First-principles data

r²SCAN run on cubic CoSeS (#198) finished: average volume per atom = 16 Å^3/atom
r²SCAN run on Fe4CoBi2 (I4/mcm) finished: average volume per atom = 17 Å^3/atom
r²SCAN+rVV10 run on tetragonal Hg₃BeSe₄ (#121) finished: average volume per atom = 25 Å^3/atom
HSE run on ZnAl2Te4 (P-421m) finished: average volume per atom = 31 Å^3/atom
HSEsol run on TlCu15Ga16Te32 (P1) finished: average volume per atom = 27 Å^3/atom
vdW-DF-cx run on trigonal Ba₃Cu₄P₂ (#164) finished: average volume per atom = 23 Å^3/atom
r²SCAN run on foordite SnNb₂O₆ finished: average volume per atom = 13 Å^3/atom; vs expt.: volume 12.87 Å³/atom (diffraction)
r²SCAN run on orthorhombic Ti₃Pt₇Au₄ (#65) finished: average volume per atom = 16 Å^3/atom